DFT results

AlYO₃ (P3m1), biaxially strained by +2% in the (0001) plane, cell otherwise fixed | GGA-PBEsol | lowest zone-center optical phonon frequency (negative if imaginary) 135.7 cm-1 | relative permittivity εr (electronic contribution, averaged over directions) 4.129 [observed: unstrained AlYO3 (orthorhombic distorted perovskite (Pbnm), Pnma): electronic permittivity 3.7 (single crystal, along c, 300 K, spectroscopic ellipsometry)]
Sr6SiGeO2 (Pmma), Pmma order with 33% unlike pairs | GGA-PBE | cell volume per atom 26.2 Å³/atom